Calculated properties

When C2 Hf1 Zr2 (R-3m) (on the lattice of HfTi2C2) is calculated with DFT-r2SCAN, the average nearest-neighbor distance is 2.205 Å and the average distance from the Zr site to its 3 nearest neighbors is 2.193 Å. We ran HISS+SOC on BaGa2Ge2 (I4/mmm) and found that its mean density of states in a window of roughly ±0.2 eV centred on E_F is 0.243 states/eV per atom. When ilmenite-type MgGeO3 (R-3) is calculated with DFT-PBEsol, the elastic modulus C44 is 85.62 GPa, the VRH Poisson's ratio is 0.264, the aggregate compressional wave velocity V_P is 7.947 km/s, the aggregate shear-wave velocity V_S is 4.502 km/s and the Debye temperature derived from elastic moduli is 697.0 K. Measurements on MgGeO3 (R-3) find a longitudinal speed of sound of 7.97 km/s (ilmenite structure, polycrystal) and a transverse speed of sound of 4.21 km/s (ilmenite structure, polycrystal). When Ge3 N8 Pb1 Si2 (R3m) is calculated with PET-OMat-S (machine-learned potential), the arithmetic mean of the Voigt and Reuss shear moduli is 136.6 GPa, the aggregate Young's modulus Y (VRH) is 337.9 GPa, the elastic modulus C11 is 443.4 GPa, the elastic modulus C12 is 134.7 GPa, the elastic modulus C13 is 67.95 GPa and the elastic modulus C33 is 495.7 GPa. When Ir1 Li1 Te2 (P-3m1) (+4.5% shear strain between [11-20] and [1-100]) is calculated with DFT-PBEsol, the E_strained − E_unstrained is 7.102 meV/atom and the shear component of the stress tensor is 2.351 GPa. When LaPtZnAl2 (I4mm) (on the lattice of SrPtZnAl2) is calculated with r2SCAN-L, the mean density of states in a window of roughly ±0.2 eV centred on E_F is 0.572 states/eV per atom. When Cu3Au-type AuAg₃ is calculated with DFT-PBEsol, the minimum optical phonon frequency ω_min at the Γ point (imaginary modes negative) is 103.9 cm-1. When Ag1 Cu1 Pt4 Ti4 (Pmm2) is calculated with DFT-PBEsol (remark: doubtful: the cell and its end members may not have kept one structure), the ΔH_mix relative to Pt₄AgCu₅ (Pmmm) and Pt₄AgTi₅ (Pmmm) is -37.83 meV/atom. When C6 V5 Zr1 (P4/mmm) is calculated with WC, the mean density of states in a window of roughly ±0.4 eV centred on E_F is 0.554 states/eV per atom. When CuSc3N2S2 (P-4m2) is calculated with MACE-MPA-0 (machine-learned potential), the heat of formation is -1.35 eV atom⁻¹. We ran PET-OMAD-S (machine-learned potential) on trigonal BaSi₂ (P-3m1) (at 1 GPa) (remark: without LO-TO splitting) and found that its highest phonon wavenumber at q = 0 (without LO–TO splitting) is 424 cm-1. As measured, BaSi2 (orthorhombic, Pnma) has a highest zone-centre phonon of 486 cm⁻¹ (film, Raman microscopy). We ran DFT-PBEsol on RuAg (P3m1) (on the lattice of RuIr) and found that its c-axis resistivity scaling figure of merit (ρ_0λ) is 14.67 10⁻¹⁶ Ω m². When Bi2 Ca2 Cs1 Rb1 (P4mm) is calculated with DFT-r2SCAN, the m_e* is 0.19 m_e. When Bi2 Sc3 (R-3m) is calculated with DFT-HSE06, the computed energy band gap is 0.00 eV. We ran DFT-PBEsol on IrCu2Zn (I4/mmm) and found that its minimum optical phonon frequency ω_min at the Γ point (imaginary modes negative) is 134.2 cm-1, its phonon resistivity ρ_ph perpendicular to c at T = 300 K is 10.43 μΩ cm, its phonon-induced electrical resistivity in the c direction at 300 K is 11.79 μΩ cm, its electron-phonon mass enhancement parameter λ is 0.203 and its average distance an electron travels between collisions at 300 K is 10.41 nm. When Ag1 Na1 S1 (P4/nmm) is calculated with DFT-r2SCAN, the hole effective mass (harmonic mean over directions) is 0.436 m_e. When wakefieldite (YVO₄) (-4.5% biaxial strain in the (001) plane, other dimensions held) is calculated with WC, the computed min. direct gap is 2.941 eV. As measured, unstrained YVO4 (I41/amd) has a band gap of 3.5 eV. We ran DFT-HSE06 on Mg2 Se3 Te1 Zn2 (C2) and found that its computed min. direct gap is 2.727 eV and its hole effective mass (harmonic mean over directions) is 0.390 m_e. When Cd1 Ga4 O8 Zn1 (C2/m) is calculated with r2SCAN+D4 (remark: doubtful), the hole effective mass (harmonic mean over directions) is 1.596 m_e. When Cr3 Rb3 S4 Se2 (P1) is calculated with MACE-MPA-0 (machine-learned potential), the incompressibility is 51 GPa. When WC-type NbN (P-6m2) (-3% biaxial strain in the (10-10) plane, other dimensions held) is calculated with DFT-PBEsol, the electron-phonon mass enhancement parameter λ is 0.112 and the average distance an electron travels between collisions at 300 K is 22.75 nm. Measurements on unstrained NbN (phase not stated) find an electron–phonon coupling constant of 0.95 (femtosecond pump-probe reflectivity). When TaWS3Te (P3m1) is calculated with HSE06+D3(BJ), the incompressibility is 72 GPa. When Rb1 S1 Te1 Y1 (R3m) is calculated with DFT-r2SCAN, the static dielectric constant κ is 11.7. We ran DFT-r2SCAN on Si1 Y1 (Cmcm) (on the lattice of LuSi) and found that its average nearest-neighbor distance is 2.651 Å and its average distance from the Y site to its 7 nearest neighbors is 2.921 Å. When scheelite SrWO4 (I41/a) (+0.8% uniaxial strain along [110]) is calculated with DFT-HSE06, the computed min. direct gap is 6.053 eV. We ran DFT-HSE06 on W2SeS2Te (Cm) (+1% uniaxial strain along [001]) and found that its computed energy band gap is 0.81 eV. When N4 Nb1 Ti3 (Pmmm) (on the lattice of HfTi3N4) is calculated with MS-PBEl, the mean density of states in a window of roughly ±0.2 eV centred on E_F is 0.408 states/eV per atom. When Zr2RuRh (Fm-3m) is calculated with DFT (LDA), the incompressibility is 200 GPa. When Al2 As5 B1 Ga2 (R3m) (+1.5% biaxial strain in the (10-10) plane, other dimensions held) is calculated with DFT-r2SCAN, the average nearest-neighbor distance is 2.350 Å, the distance from arsenic to the closest atom in its first coordination shell is 2.081 Å and the longest As–X distance (X = first-shell neighbor) is 2.503 Å. We ran DFT (LDA) on 1T-PtS₂ (+1.12% shear strain between [1-100] and [0001]) (remark: doubtful: it relaxed to a cell whose proportions differ from the given one's by over 8%) and found that its minimum optical phonon frequency ω_min at the Γ point (imaginary modes negative) is 296.5 cm-1. We ran DFT-r2SCAN on Nb1 Rh1 (P2₁/m) and found that its average distance from the Nb site to its 12 nearest neighbors is 2.849 Å. We ran HLE17 on Ag1 Cu1 Zn2 (P4/mmm) and found that its mean density of states in a window of roughly ±0.2 eV centred on E_F is 0.236 states/eV per atom and its mean magnitude of the group velocity on the Fermi surface is 12.64 10⁵ m/s.